First-principles data

According to DFT (r2SCAN), Rb2ZnGeTe4 [I-42m] has a volume of 34.7 Å³/atom.

At the DFT (PBEsol) level, SrLaPt2Zn2 [P-3m1] shows a volume of 22.3 Å³/atom.

According to HSEsol, In4Al2NAs5 [Pm] has a volume of 23.4 Å³/atom.

At the PET-OMat-S (machine-learned potential) level, Ga2AlN3 [Cmc21] shows a volume of 11.4 Å³/atom.

At the GFN1-xTB (tight binding) level, Ga2Al2As3Sb [Amm2] shows a volume of 23.9 Å³/atom.

According to DFT (r2SCAN), Ag3Cu2 [Fmmm] has a volume of 15.0 Å³/atom.

At the hybrid DFT (HSE06) level, BaSrAg2P2 [P-3m1] (-2.4% biaxial strain in the (0001) plane) shows a volume of 24.0 Å³/atom.

At the hybrid DFT (HSE06) level, Na2LiAlI4 [I4/mmm] shows a volume of 33.2 Å³/atom.

At the DFT (PBEsol) level, Fe4Al3 [I4/mmm] shows a volume of 12.1 Å³/atom.

At the PET-OMAD-S (machine-learned potential) level, La2O2S [I4/mmm] shows a volume of 18.8 Å³/atom. As measured, La2O2S (P-3m1) has a volume of 19.70 Å³/atom (diffraction).

At the hybrid DFT (HSE06) level, Ba2LaNbO6 [C2/m] (-2% uniaxial strain along [100]) shows a volume of 15.9 Å³/atom. In experiments on unstrained Ba2LaNbO6 (C2/m), the volume is 16.10 Å³/atom (diffraction).

At the hybrid DFT (HSE06) level, HfMoB4 [Immm] shows a volume of 9.2 Å³/atom.

According to MACE-MPA-0 (machine-learned potential), Y2NiPtC [P4/mmm] has a volume of 17.9 Å³/atom.

According to SG4, MnGaSi [I4/mmm] (-1% biaxial strain in the (001) plane) has a volume of 13.0 Å³/atom.

According to DFT (LDA), Pb3SnS4 [R-3m] has a volume of 24.1 Å³/atom.

At the DFT (r2SCAN) level, Na4ZnAsP [R3m] shows a volume of 25.8 Å³/atom.

According to DFT (PBEsol), Li2ScTlS2Se2 [P1] has a volume of 24.4 Å³/atom.

At the r2SCAN+SOC level, In4PSb3 [R3m] (-4.5% biaxial strain in the (0001) plane) shows a volume of 30.7 Å³/atom.

According to DFT (PBEsol), MgGa2GeN4 [I-42m] has a volume of 11.5 Å³/atom.

According to Stillinger-Weber (force field), Cd5Se2Te3 [I-4m2] has a volume of 31.4 Å³/atom.

At the DFT (PBEsol) level, La5ScIn2N2 [I4/mmm] shows a volume of 24.5 Å³/atom.

At the PET-OMAD-S (machine-learned potential) level, CsRb5Au2Br4 [C2/m] (-1% biaxial strain in the (001) plane) shows a volume of 40.9 Å³/atom.

At the r2SCAN+SOC level, YZn5 [F-43m] shows a volume of 16.9 Å³/atom. Experiment gives YZn5 (P6/mmm) a volume of 17.00 Å³/atom (diffraction).

According to DFT (LDA), 1T-vanadium diselenide (-1.6% biaxial strain in the (0001) plane) (remark: doubtful) has a volume of 18.2 Å³/atom.